First-principles data

AsLiSe2 (C2/m), neutral interstitial lithium, 32-atom supercell, referenced to the pure elements / r2SCAN+rVV10 / formation energy: -1.2 eV
(110)-oriented zinc-blende magnesia surface, 4.9 Å thick film / r2SCAN+D4 / ionization potential: 5.5 eV [observed: MgO (Fm-3m): ionisation energy 9.1 eV (UPS)]
CoMn (R-3m), (10-10) surface, 5.6 Å film / PBEsol (remark: doubtful) / mean distance to the nearest neighbour: 2.342 Å / distance between the film's outermost nuclei: 4.687 Å / shortest distance between two atoms: 2.283 Å
ordered Sn0.25Si0.25Ge0.5 (P3m1), neutral antisite tin on the germanium sublattice (site 1 of 6), 36-atom simulation cell / HSE03 (remark: doubtful: the step to a band edge, which was taken from another method's bands, may not hold here) / calculated gap between filled and empty levels: 0.000 eV
cubic CoSe2 (Pa-3) / HSE06 / largest spin moment on one atom: 1.251 μB
(100)-oriented ordered PtGe0.5Si0.5 surface (Pmn21), 5.5 Å thick film / MACE-MPA-0 (machine-learned potential) / surface energy: 1.2 J/m2
GST124 (R3m), 2D sheet, 1-layer-thick film / optB88-vdW / formation energy: -0.1 eV/atom
α-tin(II) sulfide / HSE06@PBE / calculated band gap: 1.4 eV [observed: band gap 1.05 eV (alpha-SnS, orthorhombic Pnma)]
ordered Sn0.5Ge0.5Bi2Te4 (C2/m), 2D sheet, 2-layer slab / r2SCAN / ionization potential: 5.1 eV
Mg3Cu2As2Te (P4/mmm) / PBEsol / lattice constant a: 3.987 Å / lattice constant c: 9.415 Å
(010)-oriented MnP-type platinum silicide surface, 5.4 Å thick film / PBE / surface energy: 1.4 J/m2
NbSe4W (Cm) / optB88-vdW / density of states within about 0.2 eV of the Fermi level: 0.516 states/eV per atom
ordered Sb2Se1.5Te1.5 (Cm) / HSE06+D3(BJ) / calculated smallest direct gap: 0.209 eV
NaNO2 (Imm2), F substituting for O, 1 in 16 / LDA / net spin moment of the cell: 1 μB / largest spin moment on one atom: 0.707 μB
FeMnTe2 (P-3m1) / PET-OMat-S (machine-learned potential) / formation energy: 0.0 eV/atom
(0001)-oriented 1T-Li2MnO2 surface, 10.5 Å thick film / PBEsol / ionization potential: 1.7 eV
(100)-oriented tetragonal zirconium dioxide surface, 3.6 Å thick film / HSE06@PBE / ionization potential: 7.3 eV
2H-SSeW (P63mc), 2D sheet, 3-layer slab / r2SCAN+rVV10 (remark: doubtful) / electron affinity: 3.4 eV
(010)-oriented ordered GeS0.2Te0.8 surface (Cm), 8.1 Å thick film / LDA / surface energy: 0.4 J/m2
S4SnTi (P-3m1), -1.2% biaxial strain in the (0001) plane / optB86b-vdW / calculated widest gap near the Fermi level: 0.214 eV / calculated gap between filled and empty levels: 0.214 eV
S4SnV (P2/m), 2D sheet, 3-layer slab / LDA / calculated band gap: 0.0 eV
ordered W0.5Mo0.5SeTe (P-6m2) / r2SCAN+rVV10 / formation energy: -0.4 eV/atom
GeHfO8TiZr (I-4), neutral fluorine at an interstitial site, 24-atom supercell, referenced to the pure elements / PBEsol / formation energy: 1.1 eV
(001)-oriented Co4Fe surface (Immm), 6.3 Å thick film / PBE / magnetic moment: 1.9 μB/atom
Mo2N3Ta (R32) / r2SCAN / calculated band gap: 0.0 eV
ordered La2Hf0.5Ti1.5O7 (R-3m) / r2SCAN / calculated band gap: 3.5 eV
(001)-oriented Co2Ge3Hf3 surface (Cmcm), 19.7 Å thick film / r2SCAN / work function: 4.6 eV
(100)-oriented MoNb2W2 surface (C2/m), 13.2 Å thick film / PBE / density of states within about 0.2 eV of the Fermi level: 0.751 states/eV per atom
MoS2Te2Ti (P3m1) / PBE+D3(BJ) / lattice constant a: 3.391 Å / lattice constant c: 12.73 Å / density: 6.064 g/cm³ / mean distance to the nearest neighbour: 2.520 Å / mean distance from Ti to its 3 nearest neighbours: 2.376 Å
ordered Ga0.4Al0.6P0.2As0.8 (I-4m2) / PBEsol (remark: without LO-TO splitting) / highest zone-center phonon: 423 cm-1
(100)-oriented CGe4Si4Sn surface (Imm2), 5.7 Å thick film / r2SCAN+D3(BJ) / density of states within about 0.2 eV of the Fermi level: 0.301 states/eV per atom
S2SnZn (R3m) / rev-vdW-DF2 / volume: 25 Å³/atom